DFT results

With r²SCAN0, we obtain for kagome-staircase V2Ni3O8 an atomic volume of 10.5 Å³ per atom. Measurements on it find a volume of 10.65 Å³/atom (diffraction). With r²SCAN+D3, we obtain for orthoferrite FeTbO3 an atomic volume of 11.2 Å³ per atom. When FeTbO3 (Pnma) is measured, the volume is 11.39 Å³/atom (diffraction). Calculations on FeCuSe2 [P-42m, No. 111] with AM05 yield an atomic volume of 20.1 Å³ per atom. Experimentally, FeCuSe2 (P-42c) has a volume of 21.12 Å³/atom (diffraction). With r²SCANh, we obtain for SbF3 [Ama2] an atomic volume of 16.4 Å³ per atom. Experiment gives SbF3 (Ama2) a volume of 16.76 Å³/atom (diffraction). With HSE06, we obtain for parawollastonite-type CdSiO3 an atomic volume of 12.8 Å³ per atom. In the lab, CdSiO3 (P21/c) shows a volume of 12.62 Å³/atom (293 K, diffraction). Calculations on Na2Zn3Se4O12 [C2/c, No. 15] with r²SCAN+rVV10 yield an atomic volume of 13.7 Å³ per atom. In the lab, it shows a volume of 14.16 Å³/atom (293 K, diffraction). With AM05, we obtain for beta-Ga2Se3 [Cc, No. 9] an atomic volume of 25.1 Å³ per atom. In the lab, it shows a volume of 24.56 Å³/atom (diffraction). With BEEF-vdW, we obtain for D022 TaPd3 [I4/mmm] an atomic volume of 15.8 Å³ per atom. Measurements on TaPd3 (I4/mmm) find a volume of 15.01 Å³/atom (diffraction). With BEEF-vdW, we obtain for Ga3Rh [P42/mnm, No. 136] an atomic volume of 18.4 Å³ per atom. Measurements on Ga3Rh (Cmc21) find a volume of 15.56 Å³/atom (diffraction). Calculations on CdCl2-type CoCl2 with r²SCAN+rVV10 yield an atomic volume of 20.5 Å³ per atom. Experimentally, it has a volume of 21.09 Å³/atom (diffraction). With PBE, we obtain for AuHf2 [I4/mmm, No. 139] an atomic volume of 20.6 Å³ per atom. When AuHf2 (I4/mmm) is measured, the volume is 20.19 Å³/atom (diffraction). With optB86b-vdW, we obtain for Ga2Y [P6/mmm, No. 191] an atomic volume of 20.6 Å³ per atom. In experiments on Ga2Y (P6/mmm), the volume is 21.10 Å³/atom (diffraction). Calculations on CrS [C2/c] with PBE+U yield an atomic volume of 18.3 Å³ per atom. In experiments on CrS (P63/mmc), the volume is 14.81 Å³/atom (diffraction). With BLYP, we obtain for RhCeAs [Pnma, No. 62] an atomic volume of 21.9 Å³ per atom. When RhCeAs (Pnma) is measured, the volume is 19.92 Å³/atom (diffraction). Calculations on Re2P [Pnma] with PBE yield an atomic volume of 13.9 Å³ per atom. When it is measured, the volume is 13.62 Å³/atom (diffraction). With B3LYP, we obtain for Sc2Co [I4/mcm] an atomic volume of 19.5 Å³ per atom. When Sc2Co (I4/mcm) is measured, the volume is 19.04 Å³/atom (diffraction). Calculations on cubic perovskite CoRbF3 with r²SCAN yield an atomic volume of 13.9 Å³ per atom. Calculations on monoclinic YK3F6 with vdW-DF-cx yield an atomic volume of 18.9 Å³ per atom. With r²SCAN+rVV10, we obtain for GaGd4SbS9 [Aea2, No. 41] an atomic volume of 22.1 Å³ per atom. Experiment gives GaGd4SbS9 (Aea2) a volume of 22.16 Å³/atom (293 K, diffraction). Calculations on KIn(TeO3)2 [Pnma] with optB88-vdW yield an atomic volume of 16.1 Å³ per atom. Experimentally, KIn(TeO3)2 (Pnma) has a volume of 16.01 Å³/atom (298 K, diffraction). With HSE06+D3, we obtain for KSb [P21/c] an atomic volume of 35.0 Å³ per atom. Experiment gives KSb (P21/c) a volume of 37.39 Å³/atom (diffraction). Calculations on RbTiO5P [Pna21, No. 33] with BEEF-vdW yield an atomic volume of 14.5 Å³ per atom. In experiments on it, the volume is 14.00 Å³/atom (diffraction). With r²SCAN, we obtain for V [Im-3m] an atomic volume of 13.3 Å³ per atom. Experimentally, V (Im-3m) has a volume of 13.86 Å³/atom (diffraction). With r²SCAN, we obtain for Th2S3 [Pnma, No. 62] an atomic volume of 23.5 Å³ per atom. Experimentally, Th2S3 (Pnma) has a volume of 23.61 Å³/atom (diffraction). With RPBE, we obtain for tetragonal WBaO4 an atomic volume of 18.3 Å³ per atom. With LDA, we obtain for KAg2SbS4 [I-42m] an atomic volume of 23.6 Å³ per atom. In the lab, it shows a volume of 25.01 Å³/atom (diffraction). With r²SCAN, we obtain for fluorite-type SrCl2 [Fm-3m, No. 225] an atomic volume of 28.5 Å³ per atom. Experimentally, SrCl2 (Fm-3m) has a volume of 28.23 Å³/atom (diffraction). Calculations on monoclinic WO2 with optB86b-vdW yield an atomic volume of 11.2 Å³ per atom. In the lab, it shows a volume of 11.09 Å³/atom (diffraction). With HSE06+D3, we obtain for half-Heusler NiHoSb an atomic volume of 19.6 Å³ per atom. Measurements on it find a volume of 20.74 Å³/atom (diffraction). Calculations on sulvanite VCu3S4 [P-43m, No. 215] with AM05 yield an atomic volume of 19.1 Å³ per atom. In the lab, it shows a volume of 19.59 Å³/atom (diffraction). With HSE06+D3, we obtain for Cs2In2Te6O16 [P-1, No. 2] an atomic volume of 17.6 Å³ per atom. In the lab, Cs2In2Te6O16 (P-1) shows a volume of 17.95 Å³/atom (298 K, diffraction). With PBE0, we obtain for 413 MAX phase Ti4AlN3 an atomic volume of 11.1 Å³ per atom. Measurements on it find a volume of 11.33 Å³/atom (diffraction).